Te2Ti [P6_3/mmc]
functional: vdW-DF3-opt2
cell volume per atom: 26.5 Å^3/atom
experiment: Te2Ti (P-3m1): volume 26.76 Å³/atom (diffraction)

NbWCr2 [Fm-3m], on the lattice of VWCr2
functional: DFT (PBEsol)
density of states within about 0.2 eV of the Fermi energy: 0.592 states/eV per atom
average Fermi velocity: 5.468 10⁵ m/s
largest on-site spin moment: 0.000 Bohr magnetons

HfSe6Ti [Pm]
functional: r2SCAN meta-GGA
computed energy band gap: 0.34 eV

Au2CdSiTe4 [I-42m]
functional: DFT (PBEsol)
bulk elastic modulus: 55 GPa

BaBr2CdO2Pb [Cm]
functional: r2SCAN meta-GGA
cell volume per atom: 24.8 Å^3/atom

GeMo2Si3 [Amm2]
functional: DFT (PBEsol)
density of states within about 0.2 eV of the Fermi energy: 0.097 states/eV per atom
G_Hill: 179.8 GPa
Hill-averaged Young's modulus: 419.3 GPa
ν_VRH: 0.166
longitudinal wave velocity of the polycrystalline aggregate: 7.968 km/s
S-wave velocity of the polycrystalline material: 5.043 km/s

PbSnSSe [R3m], +0.8% biaxial strain in the (0001) plane
functional: HSE06 hybrid DFT
cell volume per atom: 27.1 Å^3/atom

Sc3Sn [P6_3/mmc]
functional: WC
density of states within about 0.2 eV of the Fermi energy: 1.828 states/eV per atom

K2CoF2Br2 [C2/m], +2% biaxial strain in the (001) plane
functional: optB88-vdW
net magnetization: 0.43 μ_B/atom

MgSc4Zr [P4/mmm]
functional: r2SCAN meta-GGA
ρph(300 K) in the ab plane: 64.96 uOhm cm
c-axis electron-phonon resistivity at 300 K: 147.5 uOhm cm
electron-phonon coupling strength λ: 0.638
average distance an electron travels between collisions at 300 K: 2.153 nm

Pt2Te [P6_3/mmc]
functional: HSE06 hybrid DFT
cell volume per atom: 19.3 Å^3/atom

BaMgIn2 [Fm-3m]
functional: DFT-LDA
lowest optical phonon frequency at Γ (imaginary shown as negative): 71.41 cm^-1

Al2CuIrW2 [F222]
functional: PET-OMAD-S (machine-learned potential)
lowest optical phonon frequency at Γ (imaginary shown as negative): 81.86 cm^-1

AsGa4In2NP4 [P1], (100) in-plane biaxial strain of -1%
functional: r2SCAN meta-GGA
remark: without LO-TO splitting
highest optical phonon frequency at Γ: 554 cm^-1

w-BN
functional: HISS
cell volume per atom: 5.8 Å^3/atom
experiment: BN (F-43m): volume 5.91 Å³/atom (diffraction)

In2S5Sn [P1]
functional: PET-MAD-S 1.6 (machine-learned potential)
cell volume per atom: 29.7 Å^3/atom

Mn6N [P-31m], +1.6% biaxial strain in the (0001) plane
functional: TM
cell volume per atom: 10.0 Å^3/atom

Rh3Ru [Pm-3m]
functional: HSE06 hybrid DFT
lowest optical phonon frequency at Γ (imaginary shown as negative): 183.4 cm^-1

CuMnSe2 [P-4m2]
functional: rVV10
net magnetization: 1.00 μ_B/atom

L12 MnPt3 [Pm-3m]
functional: AM05
computed energy band gap: 0.00 eV

MnPbPd2 [Fm-3m]
functional: DFT (PBEsol)
cell volume per atom: 16.6 Å^3/atom

LaPd2Zr [P4/mmm]
functional: MACE-MPA-0 (machine-learned potential)
cell volume per atom: 21.8 Å^3/atom

Ba3ClI2P3Sr3 [Cm]
functional: r2SCAN meta-GGA
static dielectric constant ε0: 14.1

AgLuSSe [R-3m], +3% biaxial strain in (11-20), no Poisson relaxation
functional: DFT (PBEsol)
remark: doubtful
relative permittivity εr (electronic contribution, averaged over directions): 9.005
long-wavelength index of refraction (isotropic average): 3.001